{"formula": "ZnTiO3", "sg": "Pna2_1", "xc": "PET-OMat-S+D3(BJ) (machine-learned potential)", "volume [Å³ per atom]": 10.1}
{"formula": "TaMo2", "sg": "I4/mmm", "case": "lattice parameters set to WMo2 values", "xc": "DFT-PBE", "mean distance to the nearest neighbour [Å]": 2.726, "mean distance from the Ta site to its 8 nearest neighbours [Å]": 2.766}
{"formula": "PtAg", "sg": "Pm-3m", "xc": "DFT-PBE", "remark": "doubtful", "density of states within about 0.2 eV of the Fermi level [states/eV per atom]": 0.843}
{"formula": "NiAs-type MoN", "case": "+2% strain along the [1-100] axis, no transverse cell relaxation", "xc": "DFT (LDA)", "density of states within about 0.2 eV of the Fermi level [states/eV per atom]": 0.467, "mean Fermi velocity [10⁵ m/s]": 6.893, "uniaxial stress, positive in tension [GPa]": 12.14}
{"formula": "Co2GaAl", "sg": "P4/mmm", "case": "uniaxial strain ε = +2% along [110]", "xc": "DFT-r2SCAN", "density of states within about 0.2 eV of the Fermi level [states/eV per atom]": 0.472, "mean Fermi velocity [10⁵ m/s]": 2.413}
{"formula": "Cd3HgS2Se2", "sg": "Pmm2", "xc": "DFT-PBEsol", "bulk modulus [GPa]": 57}
{"formula": "Eu2TeSe", "sg": "R-3m", "xc": "r²SCAN+rVV10", "net moment [μB per atom]": 3.50}
{"formula": "TiCu", "sg": "P3m1", "xc": "DFT-PBE", "energy of formation [eV per atom]": 0.09, "measured": "TiCu (P4/nmm): formation enthalpy = -22.25 kJ/mol, or -0.1153 eV/atom (calorimetry)"}
{"formula": "Ru2Ge3", "sg": "P-4c2", "xc": "DFT (LDA)", "volume [Å³ per atom]": 14.7, "measured": "volume = 14.76 Å³/atom (diffraction)"}
{"formula": "Nb2Cr2CN", "sg": "P4mm", "case": "(001) biaxial strain, ε = -2.25%", "xc": "DFT-PBEsol", "density of states within about 0.2 eV of the Fermi level [states/eV per atom]": 0.348, "energy relative to the unstrained cell [meV/atom]": 25.92, "mean in-plane stress, positive in tension [GPa]": -17.58}
{"formula": "WMoS4", "sg": "P-6m2", "case": "+2% uniaxial strain along [11-20]", "xc": "PBE0", "calculated band gap [eV]": 2.01, "measured": "unstrained WMoS4 (alloy, P63/mmc): band gap = 1.4 eV (photoluminescence at ambient conditions)"}
{"formula": "Ga2Al3As5", "sg": "I-4m2", "case": "(001) biaxial strain, ε = +1.6%", "xc": "CHGNet 0.3.0 (machine-learned potential)", "energy relative to the unstrained cell [meV/atom]": 0.936, "mean in-plane stress, positive in tension [GPa]": 0.275}
{"formula": "HfMn6Sn6", "sg": "P6/mmm", "case": "magnetic ordering: ferromagnetic", "xc": "DFT (LDA)", "density of states within about 0.4 eV of the Fermi level [states/eV per atom]": 0.649, "spin polarisation near the Fermi level [%]": -0.80, "largest spin moment on one atom [μB]": 2.226, "measured": "HfMn6Sn6 (P6/mmm): ordered moment = 2.18 μB (for Mn, at 2 K, by neutron diffraction)"}
{"formula": "RbCuCrN2", "sg": "P-4m2", "xc": "DFT-PBEsol", "density of states within about 0.2 eV of the Fermi level [states/eV per atom]": 0.349, "spin polarisation near the Fermi level [%]": 64.70, "largest spin moment on one atom [μB]": 1.884}
{"formula": "CdSb", "sg": "Pbca", "xc": "vdW-DF-C09", "volume [Å³ per atom]": 28.8, "measured": "volume = 28.46 Å³/atom (diffraction)"}
{"formula": "BaTiO3", "sg": "Pm", "case": "(001) biaxial strain, ε = +1.5%", "xc": "DFT-HSE06", "calculated band gap [eV]": 3.25, "measured": "unstrained BaTiO3 (tetragonal, P4mm): band gap = 3.2 eV"}
{"formula": "PbSi4C3Ge2", "sg": "I-4m2", "xc": "MACE-MPA-0 (machine-learned potential)", "remark": "doubtful: it relaxed to a cell whose proportions differ from the given one's by over 8%", "elastic constant C44 [GPa]": 46.83, "Poisson's ratio (Hill average)": 0.344, "longitudinal speed of sound in a polycrystal [km/s]": 5.543, "transverse speed of sound in a polycrystal [km/s]": 2.702, "elastic Debye temperature [K]": 359.8}
{"formula": "C14 Laves phase NbCo2", "xc": "DFT-PBE", "volume [Å³ per atom]": 12.8, "measured": "NbCo2 (Fd-3m): volume = 12.95 Å³/atom (diffraction)"}
{"formula": "Ga6AlInP8", "sg": "Pm", "case": "+1.6% uniaxial strain along [010]", "xc": "PBE+D3(BJ)", "hole mass (harmonic mean over directions) [m_e]": 0.209}
{"formula": "Fe6CuSn4", "sg": "R-3m", "case": "pressure: 10 GPa", "xc": "PET-OMat-S (machine-learned potential)", "volume [Å³ per atom]": 14.5}
{"formula": "MnFeNiO4", "sg": "Imma", "case": "uniaxial strain ε = +0.8% along [100]", "xc": "DFT-PBEsol", "lattice constant a [Å]": 5.816, "lattice constant b [Å]": 5.871, "lattice constant c [Å]": 8.098, "density [g/cm³]": 5.608, "mean distance to the nearest neighbour [Å]": 1.911, "shortest distance from Fe to its first shell of neighbours [Å]": 1.881}
{"formula": "MoS3", "case": "2D sheet", "xc": "DFT-PBEsol", "hole mass (harmonic mean over directions) [m_e]": 1.302}
{"formula": "rock-salt SrSe", "sg": "Fm-3m", "case": "pressure: 2 GPa", "xc": "DFT-PBE", "volume [Å³ per atom]": 29.8, "measured": "SrSe (Fm-3m) at ambient pressure: volume = 30.23 Å³/atom (diffraction)"}
{"formula": "B1 HfN", "xc": "BLYP", "energy of formation [eV per atom]": -1.65, "measured": "formation enthalpy = -368.84 kJ/mol, or -1.9114 eV/atom (298 K)"}